With GW (G₀W₀@r2SCAN), we obtain for Nb$_2$O$_7$Sn$_2$ (C2/m) a theoretical least direct gap of 3.34 eV, a quasiparticle weight at valence top of 0.78, a quasiparticle weight at conduction bottom of 0.78, a theoretical band gap with spin-orbit coupling of 3.10 eV and a theoretical least direct gap with spin-orbit coupling of 3.33 eV. In the lab, Nb2O7Sn2 (Fd-3m) shows a band gap of 2.3 eV (powder, diffuse reflectance absorption edge). With DFT (r2SCAN), we obtain for La$_4$NiSi$_3$ (Pmm2) an electrons per atom (filled shells, Si 3p) of 2.8 and a band centre from the Fermi level (filled shells, Si 3p) of -2.57 eV. Calculations on Hf$_2$S$_2$Se (Immm) with DFT (r2SCAN) yield a states at the Fermi level of 0.40 per eV per atom. With r2SCAN+rVV10, we obtain for Ag3CdCl8 (C2/m) a states at the Fermi level per eV per atom of its element (Ag 4d) of 0.47, a states at the Fermi level per eV per atom of its element (Cd 4d) of 0.003 and a states at the Fermi level per eV per atom of its element (Cl 3p) of 0.34.